formula & space group & system & measured & functional & result \\
\hline
CHfSZr & P6̄m2, hexagonal & selenium dopant on a sulfur site (Se_S) (next to 6 Hf), 1/8 substitution & - & r²SCAN+D3(BJ) & energy of substitution 0.94 eV \\
Pb₂SSe (110) & I4₁/amd, tetragonal & 8.5 Å thick layer & bulk PbS0.5Se0.5 (alloy, Fm-3m): band gap 0.33 eV (300 K) & hybrid DFT (HSE06) & calculated minimum direct energy gap 1.933 eV \\